When Ca$_2$BaSb$_2$ (space group P$\bar{3}$m1, no. 164) is calculated with r²SCAN+rVV10, the hole mass (in the ab plane) is 2.1 m_e and the hole mass (along c) is 0.42 m_e.
When AgS$_2$O$_6$F$_2$ (space group P2$_1$/c, no. 14) is calculated with r2SCAN meta-GGA, the elastic constant (C11) is 22.1 GPa, the elastic constant (C12) is 15.4 GPa, the elastic constant (C13) is 13.7 GPa, the elastic constant (C22) is 22.6 GPa, the elastic constant (C23) is 15.9 GPa and the elastic constant (C33) is 25.4 GPa.
We ran r2SCAN meta-GGA on Pd$_5$YLaSi$_2$ (space group P4/mmm, no. 123) and found that its electrons per atom (filled shells, La 5d) is 2.2, its band centre from the Fermi level (filled shells, La 5d) is -3.17 eV, its electrons per atom (filled shells, La 4f) is 0.2, its band centre from the Fermi level (filled shells, La 4f) is -2.91 eV, its electrons per atom (filled shells, Y 4d) is 1.9 and its band centre from the Fermi level (filled shells, Y 4d) is -2.83 eV.
When IrYbSb (space group Pnma, no. 62) is calculated with r2SCAN meta-GGA, the states at the Fermi level is 1.48 per eV per atom.
We ran r²SCAN+U on CuSe$_2$O$_5$ (space group P2$_1$/c, no. 14) and found that its volume is 14 Å³ per atom. Measurements on CuSe2O5 (C2/c) find a volume of 13.97 Å³/atom (292 K, diffraction).
We ran r²SCAN shifted to the HSE06 gap on RhPbNa$_2$F$_8$ (space group P2/m, no. 10) and found that its refractive index at 589 nm (at 14° from c) is 1.49, its refractive index at 589 nm (along b) is 1.51 and its refractive index at 589 nm (at 17° from a) is 1.61.
When Ga$_2$Rh$_2$Ca (space group I4/mmm, no. 139) is calculated with r2SCAN meta-GGA (remark: metallic, and in good metals electrons carry most of the heat), the bulk over shear modulus is 2.40, the longitudinal sound speed is 4.70 km/s, the transverse sound speed is 2.43 km/s, the mean sound speed is 2.72 km/s, the Debye temperature is 309 K and the minimum lattice thermal conductivity is 0.77 W/(m K).
When Mo$_6$MgS$_8$ (space group R$\bar{3}$, no. 148) is calculated with r2SCAN meta-GGA, the resistivity times mean free path along worst axis is 35.5 ×10⁻¹⁶ Ω m².
When ZnPdBa (space group P6$_3$/mmc, no. 194) is calculated with r2SCAN meta-GGA, the states at the Fermi level is 0.49 per eV per atom.
We ran r2SCAN meta-GGA on HgRb$_2$CsF$_6$ (space group P2$_1$/c, no. 14) and found that its sizes of spin moments (with spin-orbit coupling, Hg) is 0.33 μB.
When Cu3Au4Al2 (space group C2/m) is calculated with r2SCAN meta-GGA, the bulk modulus is 153 GPa.
We ran r2SCAN meta-GGA on RuSbTe (space group P2$_1$, no. 4) and found that its elastic constant (C11) is 218 GPa, its elastic constant (C12) is 59.8 GPa, its elastic constant (C13) is 61.2 GPa, its elastic constant (C22) is 266 GPa, its elastic constant (C23) is 54.0 GPa and its elastic constant (C33) is 222 GPa.